DFT results

- Sr2TiSnO6 (space group I4/m), +2% uniaxial strain along [001]: DFT-HSE06 theoretical energy gap 4.30 eV
- delta-tungsten mononitride (space group P-6m2), biaxially strained by +1% in the (0001) plane: CHGNet 0.3.0 (machine-learned potential) strain energy 2.200 meV per atom, mean in-plane normal stress in the tension-positive convention 3.619 GPa
- LuCu2In (space group Fm-3m), on the lattice of LuAu2In: PBE+SOC DOS within ~0.2 eV of E<sub>F</sub> 0.400 states/eV per atom, average band velocity magnitude at E<sub>F</sub> 7.044 10⁵ m/s
- orthorhombic HfNbC<sub>2</sub> (space group Imma): DFT-PBE volume per atom 11.8 Å^3/atom
- orthorhombic ordered Mg<sub>0.4</sub>Zn<sub>0.6</sub>O (space group Imm2), uniaxial strain ε = -3% along [100]: rigid-ion Morse (force field) strain energy 3.466 meV per atom, σ<sub>uniaxial</sub> (tensile > 0) -3.242 GPa
- orthorhombic CoCu (space group Pmm2), biaxially strained by +1.5% in the (001) plane: DFT-PBEsol volume per atom 11.1 Å^3/atom
- tetragonal HfSe<sub>2</sub> (hafnium diselenide) (space group P4<sub>2</sub>/nmc): DFT-PBE (remark: doubtful: the gap is so narrow that the bands may be crossed or inverted) theoretical smallest valence-to-conduction band gap at the same k-point 0.205 eV [expt.: HfSe2 (1T, P-3m1): smallest direct gap = 2.02 eV (reflectivity)]
- Cd2GaTaP4 (space group Pmm2): PET-OMat-S (machine-learned potential) volume per atom 24.1 Å^3/atom